Q: What does GAM give for TaNb2W4Ru [R-3m]?
A: The V/N is 16.4 A^3/atom.

Task: estimate the DFT (LDA) result for InCuMg2Se4 [P1] (ordered P1 structure with 50% unlike-atom pairs) (remark: doubtful: it includes the strain energy of another functional's geometry).
Answer: E − E(Cm order, 46% unlike pairs) 10.11 meV per atom

Q: What does PET-OMat-S (machine-learned potential) give for TiTaRh5Pt [Pmm2]?
A: The compression modulus is 236 GPa.

Q: What does DFT-PBEsol give for LaInS2 [R-3m] (-3% biaxial strain in the (0001) plane) (remark: doubtful)?
A: The conduction-band effective mass is 1.01 m_0.

Q: What does r2SCAN-L give for VFe [P4/nmm] (remark: doubtful)?
A: The V/N is 12.3 A^3/atom.
When VFe (Pm-3m) is measured, the volume is 12.32 Å³/atom (diffraction).

Task: estimate the SevenNet-l3i5 (machine-learned potential) result for Rh2MnSe4 [C2/m].
Answer: compression modulus 37 GPa

Task: estimate the WC result for CaBa2Sb2 [P-3m1] (remark: doubtful: the gap is so narrow that the bands may be inverted).
Answer: conduction-band effective mass 0.37 m_0

Task: estimate the PET-OMAD-S (machine-learned potential) result for In6N5As [P31m] (remark: without LO-TO splitting).
Answer: highest-frequency Γ mode without LO–TO splitting 557 cm^-1

Q: What does DFT-r2SCAN give for Hg2CdMgSe4 [Pmm2]?
A: The V/N is 28.6 A^3/atom.

Q: What does rev-vdW-DF2 give for HfZrI4Cl2 [C2]?
A: The reflectivity at 589 nm is 14.82 %, the refractive index n (λ = 589 nm) is 2.249, the extinction coefficient at 589 nm is 0.071, the refractive index n (λ = 193 nm) is 2.235 and the extinction coefficient at 193 nm is 1.225.

Q: What does PET-OMat-S (machine-learned potential) give for L10 PdCo?
A: The formation enthalpy is 0.07 eV/atom.

Q: What does HSEsol give for sodium pyrosilicate (Na6Si2O7) [P2/c]?
A: The calculated E_g is 4.96 eV.

Task: estimate the EAM (force field) result for Cu3TaZr2 [P4/mmm].
Answer: polycrystalline shear modulus in the Voigt-Reuss-Hill approximation 42.13 GPa, VRH-averaged elastic modulus E 113.5 GPa, elastic stiffness constant C11 144.7 GPa, elastic stiffness constant C12 116.8 GPa, elastic stiffness constant C13 108.3 GPa and elastic stiffness constant C33 152.3 GPa

Task: estimate the DFT-HSE06 result for AlB2N2P [P3m1] (on the lattice of GaB2N2P).
Answer: calculated E_g 1.23 eV

Q: What does DFT-PBEsol give for TaSi3CGe3 [P3m1]?
A: The V/N is 18.5 A^3/atom.

Q: What does DFT-PBEsol give for In2Pd3Co [Cm]?
A: The magnetic moment per atom is 0.24 μ_B/atom.

Task: estimate the MACE-MPA-0 (machine-learned potential) result for ZnCo3Y4 [Pmm2] (biaxial ε_∥ = +0.5%, (010) plane).
Answer: V/N 21.2 A^3/atom

Task: estimate the DFT-PBEsol result for GaY3O6 [Cmc21] (at 5 GPa).
Answer: strong-absorption edge at α = 10 × 10⁴ cm⁻¹ 4.796 eV, reflectivity at 589 nm 13.10 %, refractive index n (λ = 589 nm) 2.135, extinction coefficient at 589 nm 0.000, refractive index n (λ = 193 nm) 2.619 and extinction coefficient at 193 nm 0.704

Q: What does DFT-r2SCAN give for AlIn4P3As2 [Imm2]?
A: The hole eff. mass (directional harmonic avg.) is 0.344 m_0 and the 50th-percentile optical transition energy is 4.339 eV.

Task: estimate the DFT-PBEsol result for WZrGe [I4/mmm].
Answer: formation enthalpy -0.53 eV/atom

Q: What does DFT-PBEsol give for Al2In4P3As3 [P3m1]?
A: The compression modulus is 66 GPa.

Task: estimate the SevenNet-0 (machine-learned potential) result for Ga5InP3As3 [Pmm2].
Answer: V/N 23.1 A^3/atom

Task: estimate the DFT-HSE06 result for TiPtAl2 [P4/mmm].
Answer: calculated E_g 0.00 eV

Q: What does PET-OMAD-S (machine-learned potential) give for SnSi4O9 [C2]?
A: The V/N is 11.1 A^3/atom.

Q: What does DFT-r2SCAN give for Au2Ge3 [P63/mmc]?
A: The V/N is 20.0 A^3/atom.

Task: estimate the DFT-PBEsol result for barium zirconate (BaZrO3) [I4/mcm] (strained +2.25% in shear between [100] and [001]) (remark: doubtful: the result may have an error that comes from the set-up or the analysis).
Answer: conduction-band effective mass 0.54 m_0

Task: estimate the DFT-PBEsol result for ZnNi4O8 [R-3m].
Answer: electronic density of states near the Fermi level (within about 0.4 eV) 0.540 states/eV per atom, spin polarisation near the Fermi level 17.86 % and highest spin magnetic moment among all atomic sites 1.278 μB

Task: estimate the PBEsol+DMFT result for MnNi5Ga4 [P4/mmm] (at 10 GPa).
Answer: long-time d-shell moment in the paramagnet (maximum over sites) 3.491 μB and instantaneous d-shell moment (maximum over sites) 3.652 μB

Q: What does DFT-r2SCAN give for TiCo2Si2 [I4/mmm]?
A: The electronic density of states near the Fermi level (within about 0.2 eV) is 0.485 states/eV per atom, the polycrystalline shear modulus in the Voigt-Reuss-Hill approximation is 103.3 GPa, the VRH-averaged elastic modulus E is 263.6 GPa, the elastic stiffness constant C11 is 309.5 GPa, the elastic stiffness constant C12 is 136.3 GPa and the elastic stiffness constant C13 is 126.8 GPa.

Task: estimate the optB88-vdW result for V2CoNiSi2 [P-4m2] (-0.5% biaxial strain in the (001) plane).
Answer: electronic density of states near the Fermi level (within about 0.2 eV) 1.068 states/eV per atom and highest spin magnetic moment among all atomic sites 0.277 μB

Q: What does HSE06+D3 give for C6H6BIO2 [P-1]?
A: The calculated lowest direct band-gap energy E_dir is 4.464 eV.

Task: estimate the PBE0 result for Zn4Pb3Te7 [Cm].
Answer: calculated lowest direct band-gap energy E_dir 2.254 eV